With r2SCAN, we obtain for Cu3AsSe2S2 (Fmm2) (at 300 K) a phonon thermal conductivity of 3.8 W/m·K, an isotopically pure lattice thermal conductivity of 3.8 W/m·K, a lattice thermal conductivity at a crystallite size of 100 nm of 2.0 W/m·K, a phonon thermal diffusivity D_ph of 1.9 mm²/s, a heat capacity at constant volume (C_v) of 1.97 MJ/(m³ K) and a C_v-weighted anharmonic phonon linewidth as % of frequency of 3.2. With r2SCAN, we obtain for half-Heusler TaCoSn (calculated at 300 K) a phonon thermal conductivity of 23 W/m·K, an isotopically pure lattice thermal conductivity of 24 W/m·K, a lattice thermal conductivity at a crystallite size of 100 nm of 14 W/m·K, a phonon thermal diffusivity D_ph of 10 mm²/s, a heat capacity at constant volume (C_v) of 2.23 MJ/(m³ K) and a C_v-weighted anharmonic phonon linewidth as % of frequency of 0.51. Measurements on TaCoSn (F-43m) find a thermal conductivity of 5.7 W/(m K) (300 K, less the electrons' part). Calculations on MgIn₄SnS₈ (R3m) (calculated at 300 K) with r2SCAN (remark: metallic, and in good metals electrons carry most of the heat; the lattice part leaves out scattering by electrons, so may be too high) yield a κ_lat (a axis) of 2.4 W/m·K, a b-axis lattice thermal conductivity of 2.4 W/m·K and a lattice thermal conductivity along the c axis of 2.4 W/m·K. With r2SCAN, we obtain for Ba₂AlTaO₆ (R-3m) (calculated at 600 K) a κ_lat (a axis) of 2.5 W/m·K, a b-axis lattice thermal conductivity of 2.5 W/m·K and a lattice thermal conductivity along the c axis of 3.1 W/m·K. With r2SCAN, we obtain for LiHgPS4 (I-4) (at 300 K) a phonon thermal conductivity of 0.77 W/m·K, an isotopically pure lattice thermal conductivity of 0.77 W/m·K, a lattice thermal conductivity at a crystallite size of 100 nm of 0.58 W/m·K, a phonon thermal diffusivity D_ph of 0.51 mm²/s, a heat capacity at constant volume (C_v) of 1.50 MJ/(m³ K) and a C_v-weighted anharmonic phonon linewidth as % of frequency of 5.5. With r2SCAN, we obtain for LiBaBS₃ (P2₁/c) (calculated at 300 K) a κ_lat (a axis) of 0.71 W/m·K, a b-axis lattice thermal conductivity of 0.80 W/m·K and a lattice thermal conductivity along the c axis of 0.77 W/m·K. Calculations on Ca2NCl (R-3m) (at 600 K) with r2SCAN yield a phonon thermal conductivity of 3.4 W/m·K, an isotopically pure lattice thermal conductivity of 3.5 W/m·K, a lattice thermal conductivity at a crystallite size of 100 nm of 3.0 W/m·K, a phonon thermal diffusivity D_ph of 1.6 mm²/s, a heat capacity at constant volume (C_v) of 2.12 MJ/(m³ K) and a C_v-weighted anharmonic phonon linewidth as % of frequency of 4.7. With r2SCAN+rVV10, we obtain for SiSe (Cmc21) (at 600 K) a phonon thermal conductivity of 4.7 W/m·K, an isotopically pure lattice thermal conductivity of 4.8 W/m·K, a lattice thermal conductivity at a crystallite size of 100 nm of 3.7 W/m·K, a phonon thermal diffusivity D_ph of 2.9 mm²/s, a heat capacity at constant volume (C_v) of 1.63 MJ/(m³ K) and a C_v-weighted anharmonic phonon linewidth as % of frequency of 3.2. With r2SCAN+U, we obtain for NiTe₆O₁₃ (R-3) (calculated at 300 K) a κ_lat (a axis) of 1.8 W/m·K, a b-axis lattice thermal conductivity of 1.8 W/m·K and a lattice thermal conductivity along the c axis of 1.6 W/m·K. Calculations on ReAlGe (I4mm) (calculated at 300 K) with r2SCAN yield a κ_lat (a axis) of 22 W/m·K, a b-axis lattice thermal conductivity of 22 W/m·K and a lattice thermal conductivity along the c axis of 18 W/m·K. Calculations on SrMnN₂ (P2₁/c) (calculated at 600 K) with r2SCAN yield a κ_lat (a axis) of 1.5 W/m·K, a b-axis lattice thermal conductivity of 1.4 W/m·K and a lattice thermal conductivity along the c axis of 1.4 W/m·K. With r2SCAN, we obtain for CeScS₃ (Pnma) (calculated at 600 K) a κ_lat (a axis) of 1.3 W/m·K, a b-axis lattice thermal conductivity of 1.2 W/m·K and a lattice thermal conductivity along the c axis of 1.1 W/m·K. With r2SCAN, we obtain for AgMg₂GaS₄ (I-42m) (calculated at 300 K) a phonon thermal conductivity of 3.5 W/m·K, an isotopically pure lattice thermal conductivity of 3.5 W/m·K, a lattice thermal conductivity at a crystallite size of 100 nm of 2.1 W/m·K, a phonon thermal diffusivity D_ph of 2.1 mm²/s, a heat capacity at constant volume (C_v) of 1.67 MJ/(m³ K) and a C_v-weighted anharmonic phonon linewidth as % of frequency of 2.0. Calculations on BaSnSi₃O₉ (P-6c2) (calculated at 600 K) with r2SCAN yield a κ_lat (a axis) of 1.6 W/m·K, a b-axis lattice thermal conductivity of 1.6 W/m·K and a lattice thermal conductivity along the c axis of 2.5 W/m·K. Calculations on CdAu₂F₈ (P4/mcc) (calculated at 300 K) with r2SCAN yield a phonon thermal conductivity of 1.5 W/m·K, an isotopically pure lattice thermal conductivity of 1.5 W/m·K, a lattice thermal conductivity at a crystallite size of 100 nm of 1.3 W/m·K, a phonon thermal diffusivity D_ph of 0.68 mm²/s, a heat capacity at constant volume (C_v) of 2.25 MJ/(m³ K) and a C_v-weighted anharmonic phonon linewidth as % of frequency of 4.4. Calculations on BaCa₂P₂ (P-3m1) (calculated at 300 K) with r2SCAN+rVV10 yield a phonon thermal conductivity of 4.2 W/m·K, an isotopically pure lattice thermal conductivity of 4.2 W/m·K, a lattice thermal conductivity at a crystallite size of 100 nm of 2.7 W/m·K, a phonon thermal diffusivity D_ph of 3.3 mm²/s, a heat capacity at constant volume (C_v) of 1.27 MJ/(m³ K) and a C_v-weighted anharmonic phonon linewidth as % of frequency of 1.6.